Simulation summary

Compound, Symmetry, experiment, Functional, Modulus of elasticity in shear [GPa], Young's modulus [GPa]
Hf3BeN, "Cmcm, no. 63", -, r²SCAN, 107, 263
NiIrSi, Pnma, -, r²SCAN, 78, 211
Ca3Au3In, Pnma, -, r²SCAN+rVV10, 22, 60
Cs2AgTaS4, "Fddd, no. 70", -, r²SCAN, 8, 19
ordered Hf0.5Ti0.5O2, "Cmmm, no. 65", -, r²SCAN, 114, 294
Pt4Cu, "I4/m, no. 87", -, r²SCAN, 63, 173
Ta3AlB8, "P6/mmm, no. 191", -, r²SCAN, 171, 429
BaSr2V2O8, "R-3m, no. 166", -, r²SCAN, 40, 103
Lu4InN3, P63/mmc, -, r²SCAN, 97, 233
GdIrCu, "Imma, no. 74", -, r²SCAN, 52, 139
Li2Mo3S4, "P1, no. 1", -, r²SCAN, 38, 98
HfTaPd6, P63/mmc, -, r²SCAN, 92, 240
Mg3BeTe4, "P-43m, no. 215", -, r²SCAN, 18, 46
La2InSi2, "Pbam, no. 55", -, r²SCAN+rVV10, 41, 102
Y7Ni4ScF32, "Cm, no. 8", -, r²SCAN+U, 40, 103
CdGa2SiN4, "I-42m, no. 121", -, r²SCAN, 102, 261
AgVI3, R-3, -, r²SCAN+U+rVV10, 10, 27
Hf5Sn3, "P63/mcm, no. 193", -, r²SCAN, 54, 141
NbFeBe, "Imma, no. 74", -, GGA-PBEsol, 98, 253
CaCr4C4, "I4/m, no. 87", -, r²SCAN+rVV10, 100, 256
Hf2Zr2O, Cmce, -, r²SCAN, 75, 190
Ce2NiRh3, "R-3m, no. 166", -, r²SCAN+rVV10, 53, 143
xenotime-type lutetium(III) phosphate, -, "shear modulus 73.3 GPa (Hill average of elastic constants measured by Brillouin scattering), Young's modulus 192.1 GPa (Hill average of elastic constants measured by Brillouin scattering)", r²SCAN, 76, 197
ErNi2B, P6222, -, r²SCAN, 55, 147
Ca2ZnBi2, "Cmc21, no. 36", -, r²SCAN+rVV10, 22, 55
tulameenite (FePt2Cu), -, -, r²SCAN, 88, 232
NaSb(PO4)2, "C2/m, no. 12", -, r²SCAN+rVV10, 40, 94
LaNiIr, "Imma, no. 74", -, r²SCAN, 42, 116
Fe3Ga4, "C2/m, no. 12", -, r²SCAN, 66, 169
Li5ScO4, "P2/m, no. 10", -, r²SCAN, 76, 185
CuNb2Te4, "Pm, no. 6", -, r²SCAN+rVV10, 34, 87
Ba2GeAs2, P21/c, -, r²SCAN+rVV10, 24, 61